DFT results

cesium hexabromohafnate (Cs₂HfBr₆) in P3̄m1; r2SCAN; computed smallest direct gap: 3.703 eV
Mo₂GaC MAX phase in P6₃/mmc; PBEsol; mean atomic volume: 13 Å³ per atom
lithia (Li₂O) in Fm3̄m, under uniaxial strain of +2.4% in the [110] direction; MS-PBEl; mean atomic volume: 8 Å³ per atom; vs lab value: unstrained Li2O (Fm-3m): volume = 8.18 Å³/atom (diffraction)
InGaSeTe in P3m1, -1.5% biaxial strain in the (0001) plane, other dimensions held; r2SCAN+D3(BJ); strain energy per atom: 4.034 meV per atom; average in-plane normal stress (+ tensile, − compressive): -1.480 GPa
HfWSe2Te2 in P-6m2; r2SCAN+rVV10 (remark: without LO-TO splitting); highest optical phonon frequency at Γ: 279 cm⁻¹
HfV₃Pt₄ in I4mm; PET-OMAD-S (machine-learned potential); highest phonon frequency at q = 0 for the cell used in the calculation: 261.5 cm⁻¹
Li₂HgTe₂ in I4/mmm; PBEsol+D3(BJ) (remark: without LO-TO splitting); highest optical phonon frequency at Γ: 245 cm⁻¹
Rb₂HfClBr₅ in I4mm; PBEsol (remark: doubtful); electron band mass: 1.21 m_e
ordered IrGa₀.₅Al₀.₅ in P4/mmm; optB88-vdW; DOS within ~0.2 eV of EF: 0.462 states/eV per atom; avg. Fermi velocity vF: 3.232 10⁵ m/s
SrPtH4 in Immm; PBEsol; electron band mass: 0.26 m_e
MnGa₄ in Im3̄m, -1% equibiaxial strain in (001); HISS; mean atomic volume: 18 Å³ per atom
InGa5As6 in P31m; MS2 (remark: doubtful: it includes the strain energy of another functional's geometry); formation enthalpy: -0.3 eV atom⁻¹
Ti₂Bi₅Se₁₂ in C2/m; PBEsol; formation enthalpy: -0.5 eV atom⁻¹
La₂LuZr₃Ga₄ in C222; OFR2 (remark: doubtful: it includes the strain energy of another functional's geometry); formation enthalpy: -0.5 eV atom⁻¹
Ba2Ca4P2SbAs in I4mm; PBEsol; reciprocal of the direction-averaged inverse hole effective mass: 1.663 m_e; highest phonon frequency at q = 0 for the cell used in the calculation: 323.1 cm⁻¹; mixing energy relative to BaCa₂PSb and BaCa₂PAs in the P4mm structure: 1.891 meV per atom
K₂Ba₂GaBO₆ in Cm; HSE06; highest phonon frequency at q = 0 for the cell used in the calculation: 1236 cm⁻¹